Compound; Symmetry; Functional; Remark; Result; expt.
LiCa7Y2BiS4F16; Cmcm, #63; HSE06; -; calculated smallest valence-to-conduction band separation at the same k-point 1.05 eV; -
NaBi2CuTe4; R3m, #160; r²SCANh; -; "calculated smallest valence-to-conduction band separation at the same k-point 1.13 eV; ρ 6.73 g/cm³; decomposition energy ΔEd (compound minus competing phases) 34 meV/atom"; -
Bi2Sn3Te6; C2/m, #12; HSE06; -; calculated smallest valence-to-conduction band separation at the same k-point 0.34 eV; -
potassium oxide; P-3m1, #164; HSE06+D3; -; "calculated smallest valence-to-conduction band separation at the same k-point 3.11 eV; ρ 2.42 g/cm³; decomposition energy ΔEd (compound minus competing phases) 122 meV/atom"; K2O (cubic, Fm-3m): density = 2.32 g/cm³ (293 K, listed as specific gravity)
Cd3Zn5Br16; P21/m, #11; HSE06; -; calculated smallest valence-to-conduction band separation at the same k-point 4.17 eV; -
silicon disulfide; I-4, #82; HSE06; -; "calculated smallest valence-to-conduction band separation at the same k-point 3.87 eV; ρ 1.83 g/cm³; decomposition energy ΔEd (compound minus competing phases) 28 meV/atom"; SiS2 (orthorhombic, Ibam): density = 2.02 g/cm³
Nb3V3O8; Cm, #8; r²SCAN+U; -; calculated smallest valence-to-conduction band separation at the same k-point 0.36 eV; -
NaCuS; R3m, #160; HSE06+D3; -; "calculated smallest valence-to-conduction band separation at the same k-point 1.44 eV; ρ 3.57 g/cm³; decomposition energy ΔEd (compound minus competing phases) 156 meV/atom"; -
Al5BiSb4; R3m; HSE06+D3; -; "calculated smallest valence-to-conduction band separation at the same k-point 1.76 eV; ρ 4.82 g/cm³; decomposition energy ΔEd (compound minus competing phases) 18 meV/atom"; -
Ca2PO3N; Pnma, #62; HSE06; -; calculated smallest valence-to-conduction band separation at the same k-point 5.48 eV; -
ilmenite-type lithium niobate; -; HSEsol; -; "calculated smallest valence-to-conduction band separation at the same k-point 5.60 eV; calculated band gap including spin-orbit coupling 5.60 eV; ρ 4.52 g/cm³; decomposition energy ΔEd (compound minus competing phases) 31 meV/atom"; "LiNbO3 (R3c): smallest direct gap = 4.0 eV (single crystal, 298 K, direct transition); LiNbO3 (ferroelectric, congruent, R3c): optical gap = 3.94 eV (UV-VIS absorption); LiNbO3 (trigonal, R3c): density = 4.64 g/cm³ (X-ray density)"
cuprite-type silver oxide; -; HSE06; -; "calculated smallest valence-to-conduction band separation at the same k-point 1.17 eV; calculated band gap including spin-orbit coupling 1.01 eV"; band gap = 1.2 eV, band gap = 1.4 eV
Mg6GeSe2S6; Fm-3m, #225; HSE06; -; "calculated smallest valence-to-conduction band separation at the same k-point 1.90 eV; ρ 3.25 g/cm³; decomposition energy ΔEd (compound minus competing phases) 94 meV/atom"; -
Cd2PCl; I-42d, #122; HSE06; -; calculated smallest valence-to-conduction band separation at the same k-point 2.03 eV; -
CaCl2-type CaBr2; Pnnm; HSE06; -; "calculated smallest valence-to-conduction band separation at the same k-point 5.83 eV; ρ 3.28 g/cm³"; density = 3.38 g/cm³ (rhombic)
CsLa2ZnTe4I; I4/mcm, #140; HSE06; -; calculated smallest valence-to-conduction band separation at the same k-point 1.76 eV; -
Ga3Rh5O12; R3, #146; HSE06; -; calculated smallest valence-to-conduction band separation at the same k-point 3.23 eV; -
Tl4CdNb2O8; P-4; HSE06; -; "calculated smallest valence-to-conduction band separation at the same k-point 2.93 eV; calculated band gap including spin-orbit coupling 2.62 eV; ρ 5.53 g/cm³; decomposition energy ΔEd (compound minus competing phases) 40 meV/atom"; -
Na4MgGa10Ge(N3)4N12; Cmc21, #36; HSE06; -; calculated smallest valence-to-conduction band separation at the same k-point 3.09 eV; -
Pt2SnO6; Pnnm, #58; r2SCAN; -; calculated smallest valence-to-conduction band separation at the same k-point 0.98 eV; -
Be3SiS5; C2221, #20; HSE06; -; calculated smallest valence-to-conduction band separation at the same k-point 3.86 eV; -
hawleyite (cadmium sulfide); -; r2SCAN; -; calculated smallest valence-to-conduction band separation at the same k-point 1.54 eV; band gap = 2.42 eV (sphalerite, 298 K)
Bi2O2(TeO3); P1; HSE06; -; "calculated smallest valence-to-conduction band separation at the same k-point 3.16 eV; calculated band gap including spin-orbit coupling 3.10 eV"; Bi2O2(TeO3) (Aem2): band gap = 3.21 eV
In2Sb(PF6)2Cl3; P1, #1; HSE06; -; calculated smallest valence-to-conduction band separation at the same k-point 4.70 eV; -
HgZn2Sb3; P21/c; HSE06; -; calculated smallest valence-to-conduction band separation at the same k-point 0.59 eV; -
CsTi2SbO6; R3, #146; r2SCAN; -; calculated smallest valence-to-conduction band separation at the same k-point 3.51 eV; -
Ag3Cu3P2S8; P1, #1; HSE06; -; calculated smallest valence-to-conduction band separation at the same k-point 2.50 eV; Ag1.5Cu1.5PS4 (alloy, Pmn21): band gap = 2.37 eV (diffuse reflectance)
CaPbSe2; R-3m; HSE06; -; "calculated smallest valence-to-conduction band separation at the same k-point 1.99 eV; calculated band gap including spin-orbit coupling 1.51 eV"; -
Na2ZnPbSn4; Cc, #9; HSE06; -; calculated smallest valence-to-conduction band separation at the same k-point 0.60 eV; -
tungsten trioxide; Aea2, #41; HSEsol; -; "calculated smallest valence-to-conduction band separation at the same k-point 3.14 eV; ρ 7.00 g/cm³; decomposition energy ΔEd (compound minus competing phases) 8 meV/atom"; "WO3 (P21/c): smallest direct gap = 3.5 eV (direct optical gap, photoelectrochemical); WO3 (monoclinic, P21/c): density = 7.2 g/cm³"
SmCuO3; Pnma, #62; r²SCAN+U; 4f levels left out; "calculated smallest valence-to-conduction band separation at the same k-point 0.47 eV; calculated band gap including spin-orbit coupling 0.44 eV"; -
Bi2OSe2; C2/m, #12; HSE06; -; calculated smallest valence-to-conduction band separation at the same k-point 1.49 eV; -